At the HSEsol level, Cu3PSe4 [Pmn21] (-1% biaxial strain in the (100) plane) shows a calculated bandgap energy of 1.1 eV. In experiments on unstrained Cu3PSe4 (Pmn21), the band gap is 1.35 eV (optical band gap).